Calculated properties

r²SCAN run on SrCuNiAs2 in I-4m2 finished: density of states at the Fermi level = 0.416 states/eV per atom
PBEsol run on LaYPt4Ga4 in P4mm, +2% biaxial strain in the (001) plane (remark: doubtful) finished: density of states at the Fermi level = 0.668 states/eV per atom, strain-induced change in total energy = 3.666 meV per atom
LDA run on Mg3Al4 in C2/m, +2% equibiaxial strain in (001) finished: density of states at the Fermi level = 0.402 states/eV per atom, strain-induced change in total energy = 3.995 meV per atom, average in-plane stress (tensile positive) = 1.543 GPa
WC run on RuSi2 in Fm-3m finished: density of states at the Fermi level = 0.858 states/eV per atom
LAK run on cubic ZrN finished: density of states at the Fermi level = 0.341 states/eV per atom, average electron speed at the Fermi level = 10.17 10⁵ m/s
GFN1-xTB (tight binding) run on CSi3 in P-4m2, 3 GPa finished: density of states at the Fermi level = 0.102 states/eV per atom
PBEsol run on TiN, 9 GPa finished: density of states at the Fermi level = 0.396 states/eV per atom, average electron speed at the Fermi level = 7.521 10⁵ m/s
AM05 run on Ti4Al2CN in P-3m1, 7.5 GPa finished: density of states at the Fermi level = 0.468 states/eV per atom
PBE run on YInAlP3 in I4mm finished: density of states at the Fermi level = 0.395 states/eV per atom
PBE run on Pt3Cd4 in C2/m, -1% equibiaxial strain in (001) finished: density of states at the Fermi level = 0.415 states/eV per atom, strain-induced change in total energy = 0.988 meV per atom, average in-plane stress (tensile positive) = -0.786 GPa
PBEsol run on Ta3NbC4 in Pm-3m, +0.8% biaxial strain in the (001) plane finished: density of states at the Fermi level = 0.351 states/eV per atom
RPBE run on LaCuO2 in P3m1 finished: density of states at the Fermi level = 0.136 states/eV per atom
LDA (VWN) run on LaAuO2 in P-6m2 finished: density of states at the Fermi level = 0.299 states/eV per atom, average electron speed at the Fermi level = 3.204 10⁵ m/s
PBEsol run on ThCr2Si2-type LaCo2P2 finished: density of states at the Fermi level = 0.761 states/eV per atom, spin polarisation in the vicinity of the Fermi level = 46.26 %, maximum site-projected spin moment = 0.374 μB; vs measured: ordered moment 0.44 μB (tetragonal ThCr2Si2-type, for Co, neutron powder diffraction)
vdW-DF run on HgSnN2 in P-6m2 (remark: doubtful) finished: density of states at the Fermi level = 0.344 states/eV per atom
PBE run on MnPtPd2Ni4 in Pmmm finished: density of states at the Fermi level = 1.455 states/eV per atom, spin polarisation in the vicinity of the Fermi level = -60.32 %, maximum site-projected spin moment = 3.555 μB